DFT results

We ran PBEsol on a (110)-oriented surface of cubic ZnTe (10.9 Å thin film) and found that its calculated direct band gap is 1.560 eV. Experimentally, bulk ZnTe (cubic, F-43m) has a band gap of 2.25 eV (300 K).
When a (100)-oriented surface of CuIn$_{2}$PS$_{2}$ (I$\bar{4}$m2) (4.0 Å thin film) is calculated with HSE06, the calculated direct band gap is 1.889 eV.
We ran PBEsol+D3(BJ) on a (11$\bar{2}$0)-oriented surface of ZnSiCS (R3m) (6.6 Å thin film) and found that its calculated direct band gap is 1.336 eV.
We ran r2SCAN0 on a (11$\bar{2}$0)-oriented surface of YAlInN$_{3}$ (P3m1) (4.8 Å thin film) and found that its calculated direct band gap is 1.830 eV.
We ran HSE06@PBE on a (010)-oriented surface of ordered Sn$_{0.5}$Ge$_{0.5}$S$_{0.5}$Te$_{0.5}$ (Cm) (6.3 Å thin film) and found that its calculated direct band gap is 1.321 eV.
We ran r2SCAN+rVV10 on a two-dimensional structure of ordered GaSe$_{0.25}$S$_{0.75}$ (Cm) (N = 2 layers) and found that its calculated direct band gap is 2.375 eV.
When a (010)-oriented surface of GeSi$_{2}$N$_{4}$ (P2$_{1}$/m) (4.4 Å thin film) is calculated with HSE06, the calculated direct band gap is 1.833 eV.
When a (100)-oriented surface of HfSnO$_{4}$ (Cmmm) (10.2 Å thin film) is calculated with HSE06@PBE, the calculated direct band gap is 2.933 eV.
When ordered Hf$_{0.5}$Ti$_{0.5}$O$_{2}$ (P2$_{1}$/m) is calculated with HSEsol, the calculated direct band gap is 5.023 eV.
When the (010) surface of Cd2Zn2Se3Te (Cm) (4.2 Å film) is calculated with PBE0@PBE, the calculated direct band gap is 3.967 eV.
When a two-dimensional structure of Tl$_{2}$Ti$_{2}$AsPSe$_{10}$ (Cm) (1-layer slab) is calculated with HSE06, the calculated direct band gap is 1.834 eV.
When a two-dimensional structure of epsilon-GaTe (N = 2 layers) is calculated with HSE06, the calculated direct band gap is 1.901 eV. In experiments on GaTe (P63/mmc), the smallest direct gap is 1.45 eV (film, optical transmission).
We ran RPBE+D3 on a sheet of alpha-SnO (P4/nmm) (3 layers) and found that its calculated direct band gap is 1.964 eV. Experimentally, bulk SnO (P4/nmm) has a smallest direct gap of 2.5 eV.
We ran LDA on a two-dimensional structure of ordered GeS$_{0.25}$Se$_{0.25}$Te$_{0.5}$ (Pm) (N = 2 layers) and found that its calculated direct band gap is 0.194 eV.
We ran PBEsol on the (001) surface of RuSe2 (Pa-3) (8.9 Å film) and found that its calculated direct band gap is 0.613 eV.
When Sb$_{2}$Se$_{3}$ (Pnma) is calculated with HSE06@PBE, the calculated direct band gap is 1.242 eV. When it is measured, the smallest direct gap is 1.17 eV (orthorhombic, 298 K).
When a (10$\bar{1}$0)-oriented surface of wurtzite GaN (13.8 Å thin film) is calculated with HSE06@PBE, the calculated direct band gap is 2.876 eV. Measurements on bulk GaN (P63mc) find a band gap of 3.39 eV (bulk).
We ran PBE0@PBE on ordered In$_{0.5}$Al$_{0.5}$Sb (R3m) and found that its calculated direct band gap is 1.384 eV.
We ran PBE on a (11$\bar{2}$0)-oriented surface of RbAsF$_{6}$ (R$\bar{3}$) (7.8 Å thin film) and found that its calculated direct band gap is 5.147 eV.
When the (001) surface of AgAsO2 (C2) (6.3 Å film) is calculated with HSE06@PBE, the calculated direct band gap is 3.708 eV.
We ran rev-vdW-DF2 on a sheet of GeSb2SeTe3 (R3m) (1 layer) and found that its calculated direct band gap is 0.479 eV.
When a (11$\bar{2}$0)-oriented surface of AgHF$_{2}$ (R$\bar{3}$m) (3.7 Å thin film) is calculated with PBEsol, the calculated direct band gap is 2.520 eV.
We ran HSE06 on arsenopyrite-type FeSbS and found that its calculated direct band gap is 1.725 eV.
When the (0001) surface of hexagonal La2O3 (P-3m1) (6.0 Å film) is calculated with HSE06@PBE, the calculated direct band gap is 5.522 eV. In experiments on La2O3 (C-form, Ia-3), the optical gap is 5.6 eV (film, onset of strong absorption, UV absorption edge).
When a slab model of the (10$\bar{1}$0) surface of GaP (~10 Å thick) is calculated with PBE0@PBE, the calculated direct band gap is 2.907 eV.
When a (110)-oriented surface of zircon-type ScPO$_{4}$ (I4$_{1}$/amd) (7.0 Å thin film) is calculated with PBE, the calculated direct band gap is 4.218 eV.
When a (110)-oriented surface of zinc-blende CdTe (13.8 Å thin film) is calculated with HSE06@PBE, the calculated direct band gap is 1.928 eV. When bulk CdTe (F-43m) is measured, the band gap is 1.5 eV (bulk).
When the (11-20) surface of Mg4SiGe (R-3m) (9.0 Å film) is calculated with HSE06@PBE, the calculated direct band gap is 0.891 eV.
When a (111)-oriented surface of vacancy-ordered double perovskite Rb$_{2}$TiCl$_{6}$ (Fm$\bar{3}$m) (22.8 Å thin film) is calculated with PBEsol, the calculated direct band gap is 2.175 eV.
When a (110)-oriented surface of rock-salt CaO (Fm$\bar{3}$m) (3.4 Å thin film) is calculated with HSE06@PBE, the calculated direct band gap is 3.720 eV. Measurements on bulk CaO (Fm-3m) find a smallest direct gap of 7.08 eV (assigned to Γ though others put the least direct gap at X, at an unstated temperature).
We ran HSE06@PBE on a (10$\bar{1}$0)-oriented surface of wurtzite CdSe (P6$_{3}$mc) (7.5 Å thin film) and found that its calculated direct band gap is 2.118 eV. When bulk CdSe (hexagonal, P63mc) is measured, the band gap is 1.74 eV.
When MnReS$_{4}$ (P$\bar{1}$) is calculated with LDA, the calculated direct band gap is 0.664 eV.